| formula | symmetry | experimental value | method | atomic volume [Å3/atom] |
|---|---|---|---|---|
| Al3Mn4Si5 | P4mm | - | DFT (r2SCAN) | 11.8 |
| As12Fe3IrY | R-3 | - | DFT-PBEsol | 16.7 |
| BiCsSn | Cmc21 | - | DFT (r2SCAN) | 41.4 |
| silver antimonate (AgSbO3) | F-43m | AgSbO3 (Fd-3m): volume = 13.44 Å³/atom (298 K, diffraction) | DFT (r2SCAN) | 13.6 |
| NO2F | Aea2 | - | r²SCAN+rVV10 | 15.2 |
| CF11FeO3Sb2 | P1 | - | r²SCAN+U+rVV10 | 13.9 |
| Y4Rh3 | R-3m | - | DFT-PBEsol | 21.9 |
| RuSiP3 | P-31c | - | DFT (r2SCAN) | 14.9 |
| Al2Ca3Cr3O12 | Ia-3d | - | r²SCANh | 11.2 |
| Mg2CrNb2O8 | P21/c | - | r²SCAN+U | 11.2 |
| CaGaPt | Pnma | volume = 20.14 Å³/atom (diffraction) | DFT (r2SCAN) | 19.8 |
| TiSn3O6 | R3 | - | DFT (r2SCAN) | 16.9 |
| Cs2O4Rb2Ti | P-1 | - | DFT (r2SCAN) | 24.1 |
| AlGeN3Zn | C222 | - | DFT (r2SCAN) | 11.0 |
| BaLaO2 | R-3m | - | DFT (r2SCAN) | 18.9 |
| CsFe8Rb2Te8 | Immm | - | DFT (r2SCAN) | 29.6 |